Simulation summary

LDA predicts that AuAgF4 in I4/mcm has a lattice constant a of 5.522 Å and a lattice constant c of 10.59 Å. In the lab, it shows a = 5.791, c = 10.817 Å (synchrotron powder XRD).

r2SCAN predicts that the (010) surface of YScInN3 in Imm2 (9.5 Å film) has a surface energy of 1.06 J/m².

LDA gives GaAlIn2P3As in Pm (remark: doubtful: it includes the strain energy of another functional's geometry) a formation energy of -0.30 eV per atom.

LAK gives Bi substituting for Te in Hg5S4Te in I-4m2 (1 in 5) (remark: doubtful: the moment doesn't fit the electron count, so bands are partly filled on this k-mesh) a net spin moment of the cell of 1.25 μB and a largest spin moment on one atom of 0.427 μB.

PBE0@PBE gives the (110) surface of rock-salt CaSe in Fm-3m (12.5 Å film) a calculated smallest direct gap of 3.667 eV. In the lab, bulk CaSe (Fm-3m) shows a smallest direct gap of 4.9 eV (at an unstated temperature).

rev-vdW-DF2 predicts that a 2D form of BiSbTe3 in R3m (layer count 1) has an ionization energy of 5.30 eV.

RPBE predicts that LiBi in P4/mmm has a volume of 24.9 Å³ per atom.

PBE gives the (100) face of Pt2GeSi in Pmn2_1 (3.6 Å slab) a density of states within about 0.2 eV of the Fermi level of 0.467 states/eV per atom.